{"compound": "Ir4La5Ca", "space_group": "C2/m, no. 12", "method": "r²SCAN", "theoretical band gap with spin-orbit coupling [eV]": 0.00}
{"compound": "CuPdIrMg3Y3", "space_group": "P-6, no. 174", "method": "r²SCAN", "theoretical band gap with spin-orbit coupling [eV]": 0.00}
{"compound": "Cs4ScNp3S8", "space_group": "R-3m", "method": "r2SCAN+rVV10", "theoretical band gap with spin-orbit coupling [eV]": 0.00}
{"compound": "Pt3CoTe8", "space_group": "C2/m, no. 12", "method": "r2SCAN+rVV10", "theoretical band gap with spin-orbit coupling [eV]": 0.00}
{"compound": "Ag2GeSbSe4", "space_group": "Pmn21, no. 31", "method": "r2SCAN+rVV10", "theoretical band gap with spin-orbit coupling [eV]": 0.00}
{"compound": "Bi4PtRh3Sr2", "space_group": "P-4m2, no. 115", "method": "r2SCAN+rVV10", "theoretical band gap with spin-orbit coupling [eV]": 0.00}
{"compound": "Bi3Ba4SbO12", "space_group": "C2/m, no. 12", "method": "HSE", "theoretical band gap with spin-orbit coupling [eV]": 1.33}
{"compound": "Pt2Ni2TiHf2As4", "space_group": "Pm, no. 6", "method": "HSE", "theoretical band gap with spin-orbit coupling [eV]": 0.00}
{"compound": "In2CuPt9", "space_group": "P4/mmm, no. 123", "method": "r²SCAN", "theoretical band gap with spin-orbit coupling [eV]": 0.00}
{"compound": "Sn4VMg", "space_group": "I4/mcm, no. 140", "method": "r²SCAN", "theoretical band gap with spin-orbit coupling [eV]": 0.00}
{"compound": "AuNiSb4", "space_group": "P21/c, no. 14", "method": "r²SCAN", "theoretical band gap with spin-orbit coupling [eV]": 0.00}
{"compound": "SnPt2Tm", "space_group": "P63/mmc, no. 194", "method": "r²SCAN", "remark": "4f levels left out", "theoretical band gap with spin-orbit coupling [eV]": 0.00}
{"compound": "half-Heusler PdMgSb", "space_group": "F-43m, no. 216", "method": "r²SCAN", "theoretical band gap with spin-orbit coupling [eV]": 0.00}
{"compound": "ScYSb", "space_group": "I4/mmm, no. 139", "method": "r2SCAN+rVV10", "theoretical band gap with spin-orbit coupling [eV]": 0.00}
{"compound": "ZnAu3La3", "space_group": "C2/m, no. 12", "method": "r²SCAN", "theoretical band gap with spin-orbit coupling [eV]": 0.00}
{"compound": "Ag2Au2Ge", "space_group": "C2/m", "method": "r²SCAN", "theoretical band gap with spin-orbit coupling [eV]": 0.00}
{"compound": "AuFr3Po", "space_group": "P63/m, no. 176", "method": "r2SCAN+rVV10", "theoretical band gap with spin-orbit coupling [eV]": 0.00}
{"compound": "ordered IrGe0.5Si0.5", "space_group": "P21/c, no. 14", "method": "r²SCAN", "theoretical band gap with spin-orbit coupling [eV]": 0.00}
{"compound": "Sc5CoBi2", "space_group": "Pbam", "method": "r²SCAN", "theoretical band gap with spin-orbit coupling [eV]": 0.00}
{"compound": "SnZnLaH", "space_group": "P4/nmm, no. 129", "method": "HSE", "theoretical band gap with spin-orbit coupling [eV]": 0.00}
{"compound": "In5IrY3", "space_group": "P-62m, no. 189", "method": "r²SCAN", "theoretical band gap with spin-orbit coupling [eV]": 0.00}
{"compound": "Rb3Fr4F8", "space_group": "C2/m, no. 12", "method": "r²SCAN", "theoretical band gap with spin-orbit coupling [eV]": 0.00}
{"compound": "NpAgLi2S4", "space_group": "P2/m, no. 10", "method": "r²SCAN", "theoretical band gap with spin-orbit coupling [eV]": 0.00}
{"compound": "Al2IrNb", "space_group": "P4/mmm, no. 123", "method": "r²SCAN", "theoretical band gap with spin-orbit coupling [eV]": 0.00}
{"compound": "SnP15", "space_group": "P-1, no. 2", "method": "HSE", "theoretical band gap with spin-orbit coupling [eV]": 0.00}
{"compound": "Ir2RuYB", "space_group": "P4/mmm, no. 123", "method": "r²SCAN", "theoretical band gap with spin-orbit coupling [eV]": 0.00}
{"compound": "Ba2CaIr4Ge4", "space_group": "Cmcm", "method": "r²SCAN", "theoretical band gap with spin-orbit coupling [eV]": 0.00}
{"compound": "In5IrCa", "space_group": "P4/mmm, no. 123", "method": "r²SCAN", "theoretical band gap with spin-orbit coupling [eV]": 0.00}
{"compound": "Sn2Ga3CoSc3", "space_group": "P-62m, no. 189", "method": "r²SCAN", "theoretical band gap with spin-orbit coupling [eV]": 0.00}
{"compound": "Zn3RhHf4", "space_group": "P4/mmm, no. 123", "method": "r²SCAN", "theoretical band gap with spin-orbit coupling [eV]": 0.00}
{"compound": "InCuSeS", "space_group": "R3m, no. 160", "lab value": "InCuSeS (I-42d): band gap = 1.25 eV (powder, diffuse reflectance)", "method": "HSE", "theoretical band gap with spin-orbit coupling [eV]": 0.00}
{"compound": "Au5Mn3", "space_group": "P4/mmm, no. 123", "method": "r²SCAN", "theoretical band gap with spin-orbit coupling [eV]": 0.00}